First-principles data

Ti6Ge2Si [P31m], As substituting for Si, 1 in 6 | r2SCAN | lattice parameter along the a axis 6.886 angstrom | lattice parameter c 3.520 angstrom | average distance from the impurity site to the 9 nearest atoms 2.590 angstrom | atomic volume change ΔΩ/Ω_0 0.081 %
Ca2MgPAs [Cmc21] | HSE06 | theoretical band gap E_g 2.06 eV
VHfTaC3 [I4mm], (100) surface, 6.3 Å film | HISS+SOC (remark: doubtful: it includes the strain energy of another functional's geometry) | surface energy γ 3.43 J/m^2
Ga7Te10 [R32, rhombohedral], Ge-on-Te substitution (Ge_Te) (site 1 of 5), 1 of 20 replaced | LDA (remark: doubtful: it includes the strain energy of another functional's geometry) | ΔE_sub 1.54 eV
TiTa6Nb2 [P-3m1, trigonal], (10-10) surface, 8.0-Å-thick slab | optB88-vdW | electron work function 4.18 eV
Bi2In2Sb2Te9 [Cm, monoclinic], two-dimensional crystal, 1L nanosheet | r2SCAN+D3(BJ) | formation enthalpy -0.19 eV per atom
ordered YSc0.5Ga0.5N2 [C2/m, monoclinic], neutral antisite Ga on the Y sublattice (Ga_Y), supercell of 32 atoms | HSE06 | theoretical largest spacing between adjacent energy levels near the Fermi level 2.049 eV | theoretical HOMO-LUMO gap 2.049 eV
Co2AuSi4 [R-3m], Ga substituting for Si (10-fold site), 1 in 16 | r2SCAN-L (remark: doubtful: it includes the strain energy of another functional's geometry) | ΔE_sub 0.61 eV
ordered Al0.625In0.125Ga0.25Te0.5Se0.5 [Pm, monoclinic] | rev-vdW-DF2 | V/N 28.6 A^3/atom
LaPt2Ga [P63/mmc, hexagonal], (10-10) surface, 15.2-Å-thick slab | r2SCAN+SOC | electron work function 3.65 eV
rhombohedral lanthanum gallate [R-3c, rhombohedral], Ti-on-Ga substitution (Ti_Ga), 25% Ti-doped | HSE06 | theoretical largest spacing between adjacent energy levels near the Fermi level 3.193 eV | theoretical HOMO-LUMO gap 2.588 eV | total magnetic moment per cell 1 Bohr magnetons | max. atomic spin moment m_s 0.724 Bohr magnetons [lab value: undoped LaGaO3 (Pnma): band gap 4.4 eV]
ordered Si0.5Sn0.5 [Cm, monoclinic], Sb-on-Sn substitution (Sb_Sn) (site 5 of 5), 1 of 15 replaced | PBEsol (remark: doubtful) | ΔE_sub 0.66 eV
Rb6Na2Au4Bi3Sb [Cm, monoclinic] | HSE06 | average distance between Sb and its 2 nearest neighbours 2.663 angstrom | average distance between Bi and its 2 nearest neighbours 2.743 angstrom
Heusler Rh2NiSn | PBEsol | near-Fermi-level density of states (DOS, window half-width ≈ 0.4 eV) 1.232 states/eV per atom | spin polarization near the Fermi level -44.19 % | max. atomic spin moment m_s 0.599 Bohr magnetons
TaV2Ru [F-43m, cubic], (110) surface, 4.3-Å-thick slab | HSE06 (remark: doubtful: it includes the strain energy of another functional's geometry) | surface energy γ 2.80 J/m^2
Ti3CrTe8 [R-3m, rhombohedral], neutral O at an interstitial site (O_i), supercell of 24 atoms | rVV10 | near-Fermi-level density of states (DOS, window half-width ≈ 0.4 eV) 0.504 states/eV per atom | spin polarization near the Fermi level 10.39 % | total magnetic moment per cell 5.61 Bohr magnetons | max. atomic spin moment m_s 2.772 Bohr magnetons